Q: What does HISS give for the (010) TiCu$_{3}$O$_{4}$ surface [Cm] (5.9 Å slab)?
A: The calculated smallest valence-to-conduction band gap at the same k-point is 0.152 eV.

Task: estimate the PBEsol+DMFT result for Ti$_\text{Cd}$ in Cu$_{2}$CdSiS$_{4}$ [Pmn2$_{1}$] (site fraction 1/4).
Answer: largest screened d-shell local moment in the paramagnetic phase 1.920 μ_B and instantaneous d-shell moment (maximum over sites) 2.104 μ_B

Q: What does HLE16 give for the (10-10) surface of Cd3S2Se [P63mc] (7.3 Å film)?
A: The ionization energy is 7.18 eV.

Q: What does SevenNet-l3i5 (machine-learned potential) give for LaYRuCu [F$\bar{4}$3m]?
A: The G$_{VRH}$ is 20.06 GPa, the Young's modulus (Voigt–Reuss–Hill average) is 55.47 GPa, the single-crystal elastic constant C11 is 113.5 GPa, the single-crystal elastic constant C12 is 61.13 GPa, the single-crystal elastic constant C44 is 16.77 GPa and the polycrystalline Poisson's ratio ν (Hill average) is 0.382.

Task: estimate the r2SCAN meta-GGA result for the (001) CoPtSi$_{2}$ surface [P2$_{1}$] (9.4 Å slab).
Answer: specific surface energy 1.10 J/m2

Task: estimate the r2SCAN meta-GGA result for a neutral Co vacancy in HfCoPtIn [R3m] (32-atom cell, from the pure elements) (remark: doubtful: it includes the strain energy of another functional's geometry).
Answer: ΔE$_{f}$ -0.25 eV

Q: What does HSE06 hybrid DFT give for the (110) surface of YTaN2O [Pmc21] (9.4 Å film)?
A: The calculated E$_{g}$ is 3.57 eV.
When bulk YTaN2O (alloy, Pnma) is measured, the band gap is 2.1 eV (diffuse reflectance).

Task: estimate the HSE06 hybrid DFT result for Va$_\text{Sc}^{0}$ (site 2 of 4) in ordered Sc$_{0.875}$Ga$_{0.125}$N [C2/m] (32-atom host supercell, chemical potentials taken from the elemental phases) (remark: doubtful: it includes the strain energy of another functional's geometry).
Answer: ΔE$_{f}$ 11.25 eV

Task: estimate the BEEF-vdW result for Ta$_\text{Y}$ in BaY$_{2}$S$_{3}$ [P$\bar{3}$m1] (site fraction 1/8) (remark: doubtful: it includes the strain energy of another functional's geometry).
Answer: energy of substitution 4.18 eV

Task: estimate the vdW-DF-C09 result for Sc$_{3}$Cu$_{3}$SiGe$_{2}$ [P31m].
Answer: N(E) within ~0.4 eV of E$_{F}$ 0.237 states/eV per atom

Q: What does rVV10 give for Hf substituting for Sb (next to 6 Te) in GeSb4STe6 [P-3m1] (1 in 12) (remark: doubtful)?
A: The energy of substitution is -0.94 eV.

Q: What does rMGGAC give for 1T-PdSe$_{2}$?
A: The N(E) within ~0.2 eV of E$_{F}$ is 0.343 states/eV per atom and the ⟨v$_{F}$⟩ is 4.643 10⁵ m/s.

Task: estimate the r2SCAN meta-GGA result for a neutral Mg vacancy in MgIn2SnO6 [R3] (40-atom cell).
Answer: net spin magnetization integrated over the cell 2 μ_B and largest single-site spin moment (m$_{max}$) 0.321 μ_B

Q: What does DFT (PBEsol) give for the (11-20) surface of KScO2 [P63/mmc] (6.4 Å film)?
A: The ionization energy is 3.64 eV.

Q: What does HSE06 hybrid DFT give for the (010) surface of Ca2PtAu [Amm2] (7.8 Å film) (remark: doubtful: it includes the strain energy of another functional's geometry)?
A: The specific surface energy is 0.86 J/m2.

Q: What does optB88-vdW give for Cd$_\text{Zn}$ in BaAuZn$_{2}$Si [I4mm] (site fraction 1/10) (remark: doubtful: it includes the strain energy of another functional's geometry)?
A: The energy of substitution is 0.15 eV.

Task: estimate the TM result for the (110) surface of HfPdCuIn [F-43m] (13.6 Å film).
Answer: work function 4.31 eV

Q: What does DFT (PBEsol) give for Va$_\text{Ru}^{0}$ (site 2 of 2) in Ti$_{5}$Ru$_{4}$Ga [P4/mmm] (cell size N$_{atoms}$ = 40)?
A: The N(E) within ~0.4 eV of E$_{F}$ is 0.508 states/eV per atom.

Task: estimate the BEEF-vdW result for LaFePtB2 [F222].
Answer: average volume per atom 14.8 Å^3/atom

Q: What does HSE12 give for Sr2ZnGa2 [C2/m]?
A: The N(E) within ~0.2 eV of E$_{F}$ is 0.430 states/eV per atom.

Task: estimate the HSE06 hybrid DFT result for the (10$\bar{1}$0) La$_{2}$Fe$_{3}$ surface [P$\bar{3}$m1] (7.0 Å slab).
Answer: N(E) within ~0.2 eV of E$_{F}$ 0.464 states/eV per atom, spin polarization near the Fermi level -4.66 % and largest single-site spin moment (m$_{max}$) 2.787 μ_B

Task: estimate the r2SCAN meta-GGA result for Va$_\text{Au}^{0}$ (10-fold site) in CaScAu$_{4}$Al$_{2}$ [R$\bar{3}$m] (cell size N$_{atoms}$ = 32).
Answer: N(E) within ~0.4 eV of E$_{F}$ 0.390 states/eV per atom

Q: What does DFT (PBEsol) give for Va$_\text{Pd}^{0}$ (next to 6 In and 3 La) in LaPdIn [P31m] (cell size N$_{atoms}$ = 27)?
A: The N(E) within ~0.4 eV of E$_{F}$ is 0.686 states/eV per atom.

Task: estimate the PET-MAD-S 1.6 (machine-learned potential) result for Cd$_\text{Al}$ in Ti$_{3}$AlB$_{4}$ [Pmmm] (site fraction 1/4).
Answer: energy of substitution 1.20 eV